Na3AuIn2 (Fd-3m): calculated and measured properties

### Volume
| source | value | notes |
|---|---|---|
| r²SCAN | 25.7 Å³/atom | calculated |
| measured | 25.82 Å³/atom | 293 K, diffraction |

### Lattice constant a
| source | value | notes |
|---|---|---|
| r²SCAN | 13.5 Å | calculated |
| measured | 13.534 Å | 293 K, diffraction |